According to HSE06, cubic Cs$_{2}$AgEuCl$_{6}$ (Fm$\bar{3}$m) has a theoretical min. direct gap of 1.13 eV.

According to r²SCAN, Lu2CS (P63/mmc) has a theoretical min. direct gap of 0.59 eV.

According to HSE06, trigonal LiCaAlF$_{6}$ (P31c) has a theoretical min. direct gap of 9.75 eV, a theoretical density of 2.81 g/cm³ and a ΔE vs. competing phases of 36 meV/atom. Experiment gives LiCaAlF6 (P-31c) an optical gap of 11.07 eV (VUV absorption edge at 112 nm). Experiment gives LiCaAlF6 (trigonal, P-31c) a density of 2.99 g/cm³ (300 K).

At the HSE06 level, tetragonal SiO$_{2}$ (I$\bar{4}$2d) shows a theoretical min. direct gap of 7.72 eV. Experimentally, SiO2 (P42/mnm) has an optical gap of 8.75 eV (single crystal, 290 K, optical absorption threshold).

At the HSE06 level, rhombohedral Tl$_{2}$HgF$_{6}$ (R$\bar{3}$m) shows a theoretical min. direct gap of 2.22 eV.

According to r2SCAN+D4, SbSCl9 (R-3m) has a theoretical min. direct gap of 2.14 eV.

At the HSE06 level, monoclinic Er(OH)$_{2}$Cl (P2$_{1}$/m) (remark: 4f levels left out) shows a theoretical min. direct gap of 6.24 eV.

According to r2SCAN+U, triclinic NiMnV$_{2}$O$_{6}$ (P1) has a theoretical min. direct gap of 1.32 eV.

According to HSE06, trigonal Ba$_{3}$CaNb$_{2}$O$_{9}$ (P$\bar{3}$m1) has a theoretical min. direct gap of 4.43 eV.

According to HSE06, orthorhombic CsB$_{2}$AsO$_{6}$ (Ima2) has a theoretical min. direct gap of 4.33 eV.

At the HSE06 level, NaMnSb (P4/nmm) shows a theoretical min. direct gap of 1.71 eV.

At the HSE06 level, tetragonal Ni$_{2}$CoF$_{6}$ (P4$_{2}$/mnm) shows a theoretical min. direct gap of 5.19 eV.

According to HSE06, trigonal Cs$_{2}$PoF$_{6}$ (P$\bar{3}$m1) has a theoretical min. direct gap of 6.13 eV, a theoretical density of 5.01 g/cm³ and a ΔE vs. competing phases of -4 meV/atom.

According to HSE06, tetragonal CuMnTeO$_{6}$ (P4$_{2}$nm) has a theoretical min. direct gap of 1.84 eV and a theoretical density of 6.13 g/cm³.

At the PBE level, hexagonal EuBe$_{3}$O$_{4}$ (P$\bar{6}$2c) shows a theoretical min. direct gap of 0.35 eV.

At the HSE06 level, tetragonal Na$_{2}$SrP$_{4}$O$_{12}$ (I$\bar{4}$) shows a theoretical min. direct gap of 7.36 eV.

At the HSE06+D3 level, cubic Y$_{2}$ZnTe$_{4}$ (Fd$\bar{3}$m) shows a theoretical min. direct gap of 0.22 eV and a theoretical density of 5.63 g/cm³.

At the r2SCAN+D4 level, triclinic La(OH)$_{3}$·H$_{2}$O (P1) shows a theoretical min. direct gap of 5.27 eV.

At the HSE06 level, joegoldsteinite (MnCr$_{2}$S$_{4}$) shows a theoretical min. direct gap of 2.52 eV and a theoretical density of 3.65 g/cm³.

According to HSE06, orthorhombic Na(HF)$_{2}$F·H$_{2}$O (C222$_{1}$) has a theoretical min. direct gap of 8.00 eV.

According to HSE06, triclinic Al(OH)F$_{2}$ (P1) has a theoretical min. direct gap of 8.13 eV.

At the HSE06+D3 level, monoclinic Mg$_{3}$Se$_{5}$I$_{4}$ (C2) shows a theoretical min. direct gap of 2.38 eV, a theoretical density of 4.36 g/cm³ and a ΔE vs. competing phases of 80 meV/atom.

At the r2SCAN+U level, rhombohedral SrCaMn$_{2}$O$_{4}$ (R$\bar{3}$m) shows a theoretical min. direct gap of 2.99 eV.

At the HSE06 level, CsGaSe2-mC16 (C2/c) shows a theoretical min. direct gap of 3.63 eV.

According to HSE06, monoclinic LuAc$_{2}$ScO$_{6}$ (P2$_{1}$/c) has a theoretical min. direct gap of 6.09 eV, a theoretical density of 8.76 g/cm³ and a ΔE vs. competing phases of 8 meV/atom.

According to HSE06+D3, monoclinic GaSe (C2/m) has a theoretical min. direct gap of 1.76 eV, a theoretical density of 5.12 g/cm³ and a ΔE vs. competing phases of 84 meV/atom. In experiments on GaSe (phase not stated), the smallest direct gap is 2.11 eV (77 K, at zone centre, electroreflectance) and the density is 5.03 g/cm³ (298 K).

According to PBE, monoclinic CsCrP$_{2}$S$_{7}$ (C2) has a theoretical min. direct gap of 1.66 eV.

At the HSE06 level, tetragonal Co$_{5}$Se$_{4}$I$_{2}$ (P$\bar{4}$m2) shows a theoretical min. direct gap of 2.49 eV.

According to HSE06, orthorhombic K$_{2}$CuNbS$_{4}$ (Fddd) has a theoretical min. direct gap of 3.21 eV.

According to r2SCAN+U, orthorhombic MnWF$_{5}$ (Amm2) has a theoretical min. direct gap of 3.40 eV.

At the r2SCANh level, CsNa3TiS4 (P-43m) shows a theoretical min. direct gap of 3.93 eV, a theoretical density of 2.07 g/cm³ and a ΔE vs. competing phases of 19 meV/atom.

According to HSE06, orthorhombic NaVF$_{3}$ (Pnma) has a theoretical min. direct gap of 3.61 eV.